Calculated properties

Q: What does DFT (r2SCAN) give for Ba2Co2Al2F3 [P4/nmm]?
A: The formation energy is -2.13 eV per atom.

Task: estimate the r2SCAN+D4 result for H4P2O3 [No. 1].
Answer: calculated least direct gap 4.64 eV

Task: estimate the DFT (r2SCAN) result for Ca2YCuS4 [No. 38].
Answer: net magnetic moment 0.00 μB per atom

Q: What does DFT (PBE) give for HfGeTe [P4/nmm] (no spin)?
A: The volume is 24.1 Å³ per atom.
When HfGeTe (P4/nmm) is measured, the volume is 21.22 Å³/atom (diffraction).

Q: What does DFT (r2SCAN) give for YRuZnH6 [No. 216]?
A: The density of H s states at the Fermi level is 0.097 per eV per atom of any kind.

Task: estimate the DFT (r2SCAN) result for Gd2Cu6P5 [No. 139].
Answer: volume 15.3 Å³ per atom

Q: What does DFT (r2SCAN) give for Cs3LiPb4 [No. 31]?
A: The formation energy is -0.31 eV per atom.

Q: What does DFT (r2SCAN) give for MgP2O6 [No. 5]?
A: The net magnetic moment is 0.00 μB per atom.

Task: estimate the r2SCAN+U+rVV10 result for Mn2OCl2 [No. 119].
Answer: density 3.27 g/cm³ and energy above competing phases 107 meV/atom

Task: estimate the DFT (r2SCAN) result for β-Cu2As2O7.
Answer: density 4.76 g/cm³, energy above competing phases 12 meV/atom and cohesive energy 4.14 eV/atom
When Cu2As2O7 (monoclinic) is measured, the density is 4.67 g/cm³.

Task: estimate the r2SCAN+rVV10 result for Ac3SbO3F3 [No. 160].
Answer: net magnetic moment 0.00 μB per atom

Q: What does DFT (r2SCAN) give for rock salt CuBr?
A: The bulk modulus is 59 GPa.
As measured, CuBr (F-43m) has a bulk modulus of 36.6 GPa (powder, high-pressure neutron diffraction).

Q: What does hybrid DFT (HSE06) give for Y6Se9S2 [No. 6]?
A: The calculated band gap is 1.13 eV.

Q: What does hybrid DFT (HSE06) give for CsTlWO4 [P-3m1]?
A: The net magnetic moment is 0.00 μB per atom.

Task: estimate the DFT (r2SCAN) result for Pa2O4S [Cmmm].
Answer: density 7.40 g/cm³, energy above competing phases -29 meV/atom and cohesive energy 7.33 eV/atom

Q: What does hybrid DFT (HSE06) give for Na2CdGeO4 [No. 121]?
A: The calculated band gap is 3.55 eV.